First-principles data

formula	space group	system	functional	mean atomic volume [Å3/atom]	experiment
Al2NP	P3m1	-	PBE	15.2	-
cubic perovskite lanthanum aluminate	-	-2% biaxial strain in the (111) plane	PET-OMat-S (machine-learned potential)	10.7	unstrained LaAlO3 (Pm-3m): volume 11.11 Å³/atom (diffraction)
potassium scandium zirconium oxide (KScZr2O6)	Pmm2	at 6 GPa	PET-OMAD-S (machine-learned potential)	13.3	-
lutetium yttrium scandium oxide (Lu2YSc3O9)	P3m1	+1.5% biaxial strain in the (0001) plane	r2SCAN	12.2	-
CaMg2	I4/mmm	-	LAK	28.0	CaMg2 (P63/mmc): volume 28.62 Å³/atom (diffraction)
calcium lithium zirconium sulfide (CaLi2ZrS4)	Pc	-	PBEsol	19.0	-
niobium dioxide	C2/m	-	SevenNet-l3i5 (machine-learned potential)	14.0	NbO2 (I41/a): volume 11.59 Å³/atom (diffraction)
intermetallic Fe8Co7Ni	P4/mmm	-	PBE	11.5	-
delafossite YCuO2	R-3m	-	r2SCAN	15.3	-
cubic lead titanate	Pm-3m	started as Pm-3m	PBEsol	12.1	PbTiO3 (P4mm): volume 12.67 Å³/atom (158 K, diffraction)
strontium nickel arsenide (SrNi2As2)	I4/mmm	-	MACE-MPA-0 (machine-learned potential)	17.9	-
body-centered cubic silver	-	-	LDA	16.3	Ag (Fm-3m): volume 17.05 Å³/atom (293 K, diffraction)
indium gallium nitride (InGaN2)	P3m1	-1.5% uniaxial strain along [1-100]	PET-MAD-S 1.6 (machine-learned potential)	13.3	-
rubidium sodium selenide (RbNaSe)	F-43m	-	PBEsol	34.8	-
Mo3W3B2P2	Amm2	+1% biaxial strain in the (001) plane	PBEsol	12.8	-
HgMnF3	Cmcm	-	PBE+U	17.0	-
CoAg	P-6m2	-	RPBE	15.3	-
D023 zirconium trialuminide	I4/mmm	-	r2SCAN	17.2	volume 17.28 Å³/atom (diffraction)
14H-silicon carbide	P3m1	-1.6% uniaxial strain along [1-100]	EDIP (force field)	10.3	unstrained SiC (P3m1): volume 10.35 Å³/atom (diffraction)
Ga3InSe2S2	P3m1	-1.5% biaxial strain in the (0001) plane	optB88-vdW	25.0	-
anatase titanium dioxide	I41/amd	at 2 GPa	PBEsol	11.2	TiO2 (I41/amd) at ambient pressure: volume 11.35 Å³/atom (298 K, diffraction)
3R-tungsten diselenide	-	-	GFN1-xTB (tight binding)	18.7	WSe2 (P63/mmc): volume 20.15 Å³/atom (diffraction)
Y2CuO4	I4/mmm	at 4 GPa	PBEsol	11.8	-
In2BAs3	Imm2	-	PBEsol	22.4	-